When GaInSeTe (R3m) is calculated with r2SCAN+D3(BJ), the calculated E_g (direct) is 0.932 eV.
Measurements on N4Si3 (amorphous) find an electron affinity of 2 eV. We ran r2SCAN on the (0001) surface plane of beta-N4Si3 (P63/m) (t_film = 5.8 Å) and found that its EA is 3.59 eV.
We ran PBE+D3(BJ) on hafnium zirconium selenide (Hf2ZrSe6) (C2/m) and found that its unit-cell parameter a is 13.75 Å, its b lattice parameter is 3.725 Å and its unit-cell parameter c is 8.859 Å.
When the (11-20) surface plane of calcium nitride (Ca2N) (R-3m) (t_film = 3.6 Å) is calculated with r2SCAN, the average DOS within approximately ±0.2 eV of the Fermi level is 0.382 states/eV per atom.
We ran PET-MAD-S 1.6 (machine-learned potential) on potassium lutetium fluoride (KLuF4) (R-3m) and found that its cell volume per atom is 15.3 Å³ per atom.
We ran revPBE on the (110) surface plane of tin hafnium oxide (SnHfO4) (I41md) (t_film = 7.3 Å) and found that its E_vac − E_VBM is 7.44 eV.
When Cd substituting for Bi (site 2 of 2) in ScBi2FeO6 (R3) (1 in 6) is calculated with PBEsol, the unit-cell parameter a is 5.598 Å, the unit-cell parameter c is 13.89 Å, the average distance from the dopant site to its 6 nearest neighbors is 2.383 Å and the relative change in volume per atom is -2.865 %.
We ran MACE-MPA-0 (machine-learned potential) on the (001) surface of rock-salt GeC (Fm-3m) (6.5 Å film) and found that its surface energy σ is 0.46 J m⁻².
When tantalum niobium carbide (TaNbC2) (C2/m) is calculated with PBE, the minimum interatomic distance is 2.226 Å.
Experiment gives BN (hexagonal (layered), P63/mmc) a smallest direct gap of 6.42 eV (film, 300 K, photocurrent excitation spectroscopy). When r-BN (R3m) is calculated with HSE06@PBE, the calculated E_g (direct) is 6.118 eV.
We ran PBEsol on MoNbSi8Ti4W2 (Amm2) and found that its average DOS within approximately ±0.4 eV of the Fermi level is 0.473 states/eV per atom.
Experimentally, Ge (Fd-3m) has a vacancy formation energy of 2 eV (from quenched-in acceptor attributed to vacancy, quenching). We ran PBEsol on a neutral Ge vacancy in Ge (I41/amd) (under +0.5% of biaxial strain in the (001) plane, 32-atom cell, from the pure elements) and found that its formation enthalpy is 2.55 eV.
In experiments on GeO2 (P42/mnm), the volume is 9.22 Å³/atom (diffraction). We ran rigid-ion Morse (force field) on rutile GeO2 and found that its cell volume per atom is 9.4 Å³ per atom.
We ran r2SCAN on tungsten titanium oxide (WTiO4) (Cmmm) and found that its E_form is -2.62 eV per atom.
We ran PBE on a slab model of the (110) surface of yttrium scandium nitride (YScN2) (~10 Å slab cut parallel to {100} of the cubic parent structure, with Al occupying the outermost Y sites) and found that its EA is 4.15 eV.
We ran RPBE on cesium potassium sodium selenide (Cs3KNa4Se4) (P-43m) and found that its directional harmonic mean hole mass ⟨1/m_h*⟩⁻¹ is 1.923 m₀.